CuGaO2 (I4mm) by optB88-vdW -> theoretical energy gap 0.0 eV; vs expt.: CuGaO2 (phase not stated): optical gap 3.6 eV (direct absorption edge, at F and L points)
NaMgSb (P4/nmm) by GW (G0W0 from PBE) -> theoretical energy gap 1.7 eV
Ge2Sb4SeTe7 (Cm), -2.4% uniaxial deformation along [010] by r2SCAN meta-GGA -> theoretical energy gap 0.1 eV
SnSSe (P21/m) by HSE06@PBE -> theoretical energy gap 1.4 eV; vs expt.: SnSSe (alloy, P-3m1): band gap 1.59 eV (nanostructure, diffuse reflectance)
Y2Sc3N5 (C2/m), +0.75% biaxial strain in the (001) plane by GGA-PBE -> theoretical energy gap 0.0 eV
Ti3N2O3 (Cmc21), +0.8% biaxial strain parallel to (001) by SCAN -> theoretical energy gap 2.1 eV
B20 CoSi (P213), under 6 GPa by HSE06 hybrid DFT -> theoretical energy gap 0.0 eV
HfGeSi2N4O2 (P1) by GW (G0W0 from PBEsol) -> theoretical energy gap 5.3 eV
BaGeCO (P3m1) by LAK -> theoretical energy gap 0.9 eV
perovskite-type Sc3InB by DFT-LDA -> theoretical energy gap 0.0 eV
ordered Zr0.25Ti0.75O2 (C222) by GW (G0W0 from PBE) -> theoretical energy gap 3.7 eV
ordered Sn0.125Si0.875 (Cm), +1.5% uniaxial deformation along [100] by GFN1-xTB (tight binding) (remark: doubtful: the gap is so narrow that the bands may be crossed or inverted) -> theoretical energy gap 0.1 eV
Zn2GeHfO6 (R3), ε_biax = +1.6% in the (0001) plane, all other strains zero by GGA-PBEsol -> theoretical energy gap 2.6 eV
zinc blende CdSe (F-43m) by GW (G0W0 from PBE) -> theoretical energy gap 1.3 eV; vs expt.: band gap 1.7 eV (zincblende, 300 K)
InAlPSb (Pmm2), -1% biaxial strain parallel to (001) by GW (G0W0 from PBE) -> theoretical energy gap 0.7 eV
Hf2ZrC3 (P21/m) by GGA-PBEsol -> theoretical energy gap 0.0 eV